D03-ordered Fe3Al, under biaxial strain of -1% in the (111) plane by GGA-PBEsol => lattice parameter along the a axis 5.632 Å, theoretical density 7.232 g/cc, nearest-neighbor distance averaged over all atoms 2.431 Å, shortest bond length from Al to its first coordination sphere 2.432 Å, maximum distance from Al to its first-shell neighbors 2.459 Å, strain along the (111) plane normal 0.434 % [measured: unstrained Fe3Al (Fm-3m): density 6.72 g/cm³; unstrained Fe3Al (face-centred cubic, Fm-3m): a = 5.78 Å]
Pb4SSe2Te [F222] by r²SCAN => lattice parameter along the a axis 8.824 Å, unit-cell parameter b 8.825 Å, unit cell dimension c 12.44 Å, theoretical density 7.860 g/cc, nearest-neighbor distance averaged over all atoms 3.038 Å, shortest bond length from S to its first coordination sphere 3.011 Å
Ti3NiS6 [R-3], +1.5% strain applied along the [1-100] axis by r²SCAN => lattice parameter along the a axis 5.945 Å, unit cell dimension c 16.88 Å, theoretical density 3.841 g/cc, nearest-neighbor distance averaged over all atoms 2.389 Å, shortest bond length from Ni to its first coordination sphere 2.361 Å, maximum distance from Ni to its first-shell neighbors 2.393 Å [measured: unstrained Ti3NiS6 (R-3): a = 5.88, c = 16.98 Å (diffraction)]
WVSTe3 [P3m1], spins alternating (0001) planes by r2SCAN+rVV10 => lattice parameter along the a axis 3.471 Å, unit cell dimension c 27.33 Å, theoretical density 7.564 g/cc, nearest-neighbor distance averaged over all atoms 2.610 Å
Mg2AsN3 [Cmc21] by HSE => lattice parameter along the a axis 9.924 Å, unit-cell parameter b 5.738 Å, unit cell dimension c 5.026 Å, theoretical density 3.841 g/cc, nearest-neighbor distance averaged over all atoms 1.872 Å, shortest bond length from As to its first coordination sphere 1.755 Å
Fe3Pd3Ni2 [Pmmm] by GGA-PBEsol => lattice parameter along the a axis 3.608 Å, unit-cell parameter b 3.707 Å, unit cell dimension c 7.468 Å, theoretical density 10.04 g/cc, nearest-neighbor distance averaged over all atoms 2.558 Å
Cd3BeS2Te2 [Pm], under biaxial strain of -1.5% in the (001) plane by HSE => lattice parameter along the a axis 7.185 Å, unit-cell parameter b 4.165 Å, unit cell dimension c 7.495 Å, theoretical density 5.236 g/cc, nearest-neighbor distance averaged over all atoms 2.403 Å, shortest bond length from Te to its first coordination sphere 2.449 Å
Au3Ag4 [Immm], +2.25% strain applied along the [100] axis by r²SCAN => lattice parameter along the a axis 2.969 Å, unit-cell parameter b 4.062 Å, unit cell dimension c 20.30 Å, theoretical density 13.87 g/cc, nearest-neighbor distance averaged over all atoms 2.894 Å, shortest bond length from Ag to its first coordination sphere 2.889 Å